{"formula": "NiYB2", "sg": "No. 38", "xc": "HSE06", "remark": "without LO-TO splitting", "highest optical phonon frequency at Γ [cm-1]": 1038}
{"formula": "BeBa3N2O", "sg": "No. 123", "xc": "SevenNet-0 (machine-learned potential)", "bulk elastic modulus [GPa]": 64}
{"formula": "scandium orthovanadate", "sg": "No. 63", "xc": "GAM", "average ε∞": 4.447, "direction-averaged n(0)": 2.109}
{"formula": "ErAu5", "sg": "F-43m", "xc": "HSEsol", "remark": "doubtful", "average volume per atom [Å3/atom]": 18.8}
{"formula": "Fe3PtNi2", "sg": "P3m1", "xc": "EAM (force field)", "remark": "without LO-TO splitting", "highest optical phonon frequency at Γ [cm-1]": 290}
{"formula": "ZnCd5S2Te4", "sg": "No. 156", "xc": "r2SCAN", "remark": "without LO-TO splitting", "highest optical phonon frequency at Γ [cm-1]": 305}
{"formula": "Zn2Ag2Eu", "sg": "No. 139", "case": "same cell size and shape as CaAg2Zn2", "xc": "PBEsol+U", "D(E) averaged from about 0.2 eV below to about 0.2 eV above EF [states/eV per atom]": 0.492, "near-EF spin polarization [%]": 5.76, "largest atomic spin magnetic moment [μB]": 6.742}
{"formula": "MgNa2SiTe4", "sg": "No. 121", "xc": "r2SCAN", "average volume per atom [Å3/atom]": 29.8}
{"formula": "NbSe2IBr", "sg": "No. 2", "xc": "r²SCAN+D3(BJ)", "formation enthalpy [eV/atom]": -0.91}
{"formula": "SnGa2ZnN4", "sg": "No. 121", "xc": "r2SCAN", "remark": "doubtful", "average ε∞": 6.416, "direction-averaged n(0)": 2.533}
{"formula": "InAgSe2O8", "sg": "No. 12", "xc": "DD-PBE0", "computed direct gap Eg,dir [eV]": 4.335}
{"formula": "InAlRaTe4", "sg": "No. 23", "xc": "LMBJ", "computed direct gap Eg,dir [eV]": 1.980}
{"formula": "lutetium orthoarsenate", "sg": "No. 125", "xc": "MACE-MPA-0 (machine-learned potential)", "remark": "without LO-TO splitting", "highest optical phonon frequency at Γ [cm-1]": 758, "lab value": "LuAsO4 (I41/amd): highest zone-centre phonon 905 cm⁻¹ (polarised Raman)"}
{"formula": "α-quartz SiO2", "sg": "P3221", "xc": "LDA", "formation enthalpy [eV/atom]": -3.16, "lab value": "formation enthalpy -910.94 kJ/mol (alpha, 298 K)"}
{"formula": "VSrAsO6", "sg": "No. 149", "xc": "DD-RSH-CAM", "computed direct gap Eg,dir [eV]": 4.689}
{"formula": "B2 CoGa", "sg": "Pm-3m", "xc": "optB88-vdW", "D(E) averaged from about 0.2 eV below to about 0.2 eV above EF [states/eV per atom]": 0.780, "Fermi velocity averaged over the Fermi surface [10⁵ m/s]": 2.497}
{"formula": "AgHg2InSeS3", "sg": "Cm", "xc": "PBEsol", "G_VRH [GPa]": 15.19, "Young's modulus E in the Hill approximation [GPa]": 41.61, "ω_max(Γ) of the simulation cell [cm-1]": 306.2, "AgHg2InS4–AgHg2InSe4 mixing energy (Cm endmembers as reference) [meV per atom]": 1.471, "ν_VRH": 0.370, "longitudinal sound velocity vl (polycrystalline) [km/s]": 3.357}
{"formula": "ZnAlAsS", "sg": "R3m", "xc": "PBEsol", "effective mass of electrons [m_0]": 0.16}
{"formula": "Cu3NiLa2", "sg": "No. 25", "xc": "PBEsol", "formation enthalpy [eV/atom]": -0.19}
{"formula": "ScMg4Sr", "sg": "No. 216", "xc": "PBEsol", "formation enthalpy [eV/atom]": 0.01}
{"formula": "MoV2O8", "sg": "No. 35", "xc": "PBEsol", "remark": "without LO-TO splitting", "highest optical phonon frequency at Γ [cm-1]": 970}
{"formula": "Bi4SnSe7", "sg": "No. 164", "xc": "rVV10", "remark": "without LO-TO splitting", "highest optical phonon frequency at Γ [cm-1]": 168}
{"formula": "AlLu2Si2", "sg": "No. 71", "xc": "r2SCAN", "remark": "without LO-TO splitting", "highest optical phonon frequency at Γ [cm-1]": 394}
{"formula": "Sc3SbBi2", "sg": "No. 164", "xc": "r²SCAN+SOC", "formation enthalpy [eV/atom]": -0.94}
{"formula": "Fe3Ir", "sg": "Pm-3n", "xc": "r²SCAN-L", "magnetic moment per atom [μB/atom]": 2.24}
{"formula": "WTa3Ti2C3", "sg": "No. 156", "xc": "HSE12s+SOC", "average volume per atom [Å3/atom]": 13.1}
{"formula": "Mo3Nb5", "sg": "No. 123", "xc": "PBEsol", "formation enthalpy [eV/atom]": -0.11}
{"formula": "SnPbSSe", "sg": "No. 160", "xc": "LDA", "stiffness matrix element C44 [GPa]": 54.91, "ν_VRH": 0.254, "longitudinal sound velocity vl (polycrystalline) [km/s]": 3.869, "vt (polycrystal) [km/s]": 2.221, "Debye temperature from elastic wave velocities [K]": 251.0}
{"formula": "GaCdPdBa", "sg": "No. 160", "xc": "PBEsol", "remark": "without LO-TO splitting", "highest optical phonon frequency at Γ [cm-1]": 173}
{"formula": "SnPb2I6", "sg": "No. 166", "xc": "r²SCAN+rVV10", "formation enthalpy [eV/atom]": -0.94}
{"formula": "Ni3Ir", "sg": "No. 221", "xc": "PET-OMat-S (machine-learned potential)", "average volume per atom [Å3/atom]": 11.8}
{"formula": "AlBa3O4F", "sg": "No. 140", "xc": "SevenNet-0+D3(BJ) (machine-learned potential)", "bulk elastic modulus [GPa]": 82}